Calculations on Sc3CuO6 in P-1 (+3% biaxial strain in the (010) plane, other dimensions held) with r2SCAN (remark: without LO-TO splitting) yield a highest-frequency Γ mode without LO–TO splitting of 647 1/cm.
With HSE06, we obtain for Co4 Ge3 Si1 V4 in P4̄3m, #215 (at 8 GPa) (remark: without LO-TO splitting) a highest-frequency Γ mode without LO–TO splitting of 419 1/cm.
Calculations on C3 Ge1 Sn1 Zr3 in Amm2, #38 (on the lattice of GeTa3C3Sn) with r2SCAN (remark: without LO-TO splitting) yield a highest-frequency Γ mode without LO–TO splitting of 675 1/cm.
With r2SCAN, we obtain for Al2 In2 N1 P3 in Amm2, #38 (on the lattice of In2Al2NAs3) (remark: without LO-TO splitting) a highest-frequency Γ mode without LO–TO splitting of 536 1/cm.
With r2SCAN, we obtain for Hf1 O8 Ti1 Zr2 in P4̄2m, #111 (-0.5% biaxial strain in the (100) plane) (remark: without LO-TO splitting) a highest-frequency Γ mode without LO–TO splitting of 749 1/cm.
With PBEsol, we obtain for Mo1 Nb4 V1 in P3̄m1, #164 (remark: without LO-TO splitting) a highest-frequency Γ mode without LO–TO splitting of 246 1/cm.
Calculations on Cd3ZnSTe3 in P3m1 with r2SCAN (remark: without LO-TO splitting) yield a highest-frequency Γ mode without LO–TO splitting of 270 1/cm.
Calculations on Nb1 O5 P1 in P4/nmm, #129 (-0.8% biaxial strain in the (100) plane) with PBEsol (remark: without LO-TO splitting) yield a highest-frequency Γ mode without LO–TO splitting of 1161 1/cm.
Calculations on Ca2 Ga1 In3 Te8 in Pm, #6 (+3.6% biaxial strain in the (010) plane) with HSE06 (remark: without LO-TO splitting) yield a highest-frequency Γ mode without LO–TO splitting of 209 1/cm.
With rVV10, we obtain for Mo3 S6 Te2 Ti1 in P3m1, #156 (remark: without LO-TO splitting) a highest-frequency Γ mode without LO–TO splitting of 412 1/cm.
Calculations on bismuthinite (Bi₂S₃) in Pnma, #62 (+3.6% shear strain between [010] and [100]) with PET-OMat-S+D3(BJ) (machine-learned potential) (remark: without LO-TO splitting) yield a highest-frequency Γ mode without LO–TO splitting of 296 1/cm.
Calculations on Br6 Cs1 Li2 Sc1 in R3̄, #148 with r2SCAN (remark: without LO-TO splitting) yield a highest-frequency Γ mode without LO–TO splitting of 311 1/cm.
Calculations on Be2 Ge1 P4 Sn1 in I4̄, #82 (-1.5% biaxial strain in the (001) plane) with PBEsol (remark: without LO-TO splitting) yield a highest-frequency Γ mode without LO–TO splitting of 633 1/cm.
Calculations on MgAl2O4 spinel in Fd-3m (-2.4% biaxial strain in the (111) plane) with r2SCAN (remark: without LO-TO splitting) yield a highest-frequency Γ mode without LO–TO splitting of 809 1/cm. Measurements on unstrained MgAl2O4 (cubic spinel, Fd-3m) find a highest zone-centre phonon of 768 cm⁻¹ (single crystal, confocal Raman).
Calculations on As1 Ga3 In2 Sb4 in Imm2, #44 with r2SCAN (remark: without LO-TO splitting) yield a highest-frequency Γ mode without LO–TO splitting of 228 1/cm.
With PBEsol, we obtain for LaInO3 in P63/mmc (at 16 GPa) (remark: without LO-TO splitting) a highest-frequency Γ mode without LO–TO splitting of 702 1/cm.